Computed values

r²SCAN+rVV10 run on NiCs2Br5 in P4/mmm, tetragonal finished: E_f = -1.5 eV atom⁻¹
MACE-MPA-0 (machine-learned potential) run on PtCoMnMg in F-43m, cubic (remark: without LO-TO splitting) finished: maximum zone-center phonon frequency (no LO-TO splitting) = 327 cm⁻¹
DFT-LDA run on t-Se, under +4.5% shear between [11-20] and [0001] finished: reflectivity at 589 nm = 35.69 %, n at 589 nm = 3.880, 589 nm extinction coefficient = 0.564, n at 193 nm = 2.352, 193 nm extinction coefficient = 1.268; vs lab value: unstrained Se (P3121): refractive index = 3 (at 589 nm, in the basal plane, uniaxial form)
r2SCAN meta-GGA run on Ni5Pd4 in I4/m, tetragonal finished: mean atomic volume = 13 Å³/atom
r²SCAN-L run on Au2BeGeSe4 in Ama2, orthorhombic, at the lattice parameters of BeAg2GeSe4 finished: DOS near E_F (about ±0.4 eV) = 0.395 states/eV per atom
r2SCAN meta-GGA run on AlNiTlF6 in P312, trigonal finished: effective mass of electrons = 5.26 mₑ
PET-OMat-S (machine-learned potential) run on A15 Nb3Pt in Pm-3n finished: E_f = -0.4 eV atom⁻¹
r2SCAN meta-GGA run on PbGaZr4C2 in P-6m2, hexagonal finished: crystal density = 7.756 g/cc, average nearest-neighbour interatomic distance = 2.499 Å, lattice parameter a = 3.371 Å, cell parameter along the c axis = 14.48 Å, mean bond length between the Pb site and its 12 nearest neighbours = 3.273 Å
MS-B86bl run on AlTaGe in I4mm, tetragonal finished: DOS near E_F (about ±0.2 eV) = 0.809 states/eV per atom, mean magnitude of the group velocity on the Fermi surface = 3.703 10⁵ m/s
r2SCAN meta-GGA run on NiRu8 in I4/mmm, tetragonal (remark: doubtful: it includes the strain energy of another functional's geometry) finished: E_f = 0.1 eV atom⁻¹
r²SCAN+D3(BJ) run on C24H12 in P2_1/c, monoclinic, P = 6 GPa finished: calculated band gap = 2.1 eV; vs lab value: C24H12 (P21/c): optical gap = 2.8 eV (film, 100 nm, electron energy-loss spectroscopy)
PET-OMat-S (machine-learned potential) run on AlGa3PAs3 in Pmm2, orthorhombic, uniaxially strained by +3% along [100] finished: strain energy = 6.452 meV per atom, stress along the uniaxial loading direction (positive for tension) = 2.951 GPa
PET-OMat-S (machine-learned potential) run on Zn4CdS2Se3 in Imm2, orthorhombic finished: minimum optical phonon frequency ω_min at the Γ point (imaginary modes negative) = 45.04 cm⁻¹
r2SCAN meta-GGA run on Ni7W in P-6m2, hexagonal, uniaxially strained by -1.5% along [1-100] finished: DOS near E_F (about ±0.2 eV) = 0.911 states/eV per atom, strain energy = 2.228 meV per atom, stress along the uniaxial loading direction (positive for tension) = -4.178 GPa
rVV10 run on C7H4I2O in P2_1, monoclinic finished: E_f = -0.1 eV atom⁻¹
GGA-PBEsol run on KPF6 in R-3, rhombohedral finished: effective mass of electrons = 0.62 mₑ
GGA-PBEsol run on FeNiAg2 in P4mm finished: minimum optical phonon frequency ω_min at the Γ point (imaginary modes negative) = 93.14 cm⁻¹
GGA-PBEsol run on TlBiF6 in R-3, rhombohedral (remark: doubtful: it relaxed to a cell whose proportions differ from the given one's by over 8%) finished: B_0 = 8 GPa
GGA-PBEsol run on Ta4Ru2CoCu in Amm2 finished: mean atomic volume = 15 Å³/atom
PET-MAD-S 1.6+D3(BJ) (machine-learned potential) run on ZnMgSe2 in R3m, rhombohedral, +2.4% equibiaxial strain in (10-10), other strain components zero finished: strain energy = 10.58 meV per atom, average in-plane stress (tensile positive) = 2.808 GPa
PET-OMAD-S (machine-learned potential) run on Cd3Mg3S4Se2 in P3m1, trigonal finished: E_f = -1.0 eV atom⁻¹
DD-RSH-CAM run on HfBaN2O8 in P-3m1, trigonal finished: strong-absorption onset (α = 10 μm⁻¹) = 8.275 eV, reflectivity at 589 nm = 6.088 %, n at 589 nm = 1.655, 589 nm extinction coefficient = 0.000, n at 193 nm = 1.810, 193 nm extinction coefficient = 0.000
DFT-LDA run on Al5Ru3Ti in Imm2, orthorhombic, P = 10 GPa finished: calculated band gap = 0.0 eV
HSE06 hybrid DFT run on Ti3ZrSi3Ge in Pm, monoclinic, under +1.8% shear between [100] and [010] finished: calculated band gap = 0.0 eV
MS0 run on VMo3S8 in Imm2, orthorhombic (remark: doubtful: it includes the strain energy of another functional's geometry) finished: E_f = -0.8 eV atom⁻¹
HISS run on CoU2S5 in C2/c, monoclinic finished: largest local spin magnetic moment μ_spin = 1.855 Bohr magnetons
r²SCAN+D3(BJ) run on C8H8ClNO6 in P-1, triclinic, P = 6 GPa finished: hole effective mass m_h* harmonically averaged over directions = 2.834 mₑ
r2SCAN meta-GGA run on Ti4CoAl3 in Cm, -1% biaxial strain in the (001) plane finished: mean atomic volume = 15 Å³/atom
PET-OMat-S (machine-learned potential) run on corundum-type V2O3 in R-3c finished: mean atomic volume = 11 Å³/atom; vs lab value: volume = 9.86 Å³/atom (diffraction)
TM run on Ir6NbTa in P-6m2, hexagonal, under biaxial strain of +3% in the (0001) plane finished: mean atomic volume = 15 Å³/atom
GGA-PBEsol run on NiPd4Co3 in Pmm2, orthorhombic, uniaxially strained by +0.5% along [010] finished: DOS near E_F (about ±0.2 eV) = 1.180 states/eV per atom, spin polarisation in the vicinity of the Fermi level = -76.91 %, largest local spin magnetic moment μ_spin = 1.994 Bohr magnetons, strain energy = 0.296 meV per atom, stress along the uniaxial loading direction (positive for tension) = 1.366 GPa
GGA-PBEsol run on MgC2 in P42/mnm, -0.75% biaxial strain in the (110) plane finished: effective mass of electrons = 0.42 mₑ